compound, space group, system, experiment, theory, remark, atomic volume [Å³ per atom]
Z-phase TaCrN, "P4/nmm, tetragonal", -, -, PBEsol, -, 11
MnCo2Al2Ga2, "P4mm, tetragonal", -, -, PBEsol, -, 13
GaHfZr2N4, "P2/m, monoclinic", -, -, r2SCAN, -, 11
manganese(II) hydride, "I4/mmm, tetragonal", -, -, SevenNet-l3i5 (machine-learned potential), not the ground state, 6
Co2Fe2PtNi3, I4mm, -, -, PBEsol, -, 11
Rb2SrCdAs2, P-4m2, -, -, r2SCAN, -, 34
V3GaC, "Pm-3m, cubic", -, -, PET-OMat-S (machine-learned potential), -, 13
tetragonal tungstic oxide, "P4/ncc, tetragonal", +2.4% [100] uniaxial strain, unstrained WO3 (P4/ncc): volume = 13.74 Å³/atom (diffraction), r²SCAN-L, -, 14
SrLuF5, "Immm, orthorhombic", -, -, HSE06, -, 19
BeCuGaSe3, Cm, Cm order with 57% unlike pairs, -, PET-OMat-S+D3(BJ) (machine-learned potential), -, 20
Tl2Ti2O7, C2/m, -, -, PBEsol+U, -, 15
MnFePd3Ni3, C2/m, -, -, SevenNet-0 (machine-learned potential), -, 13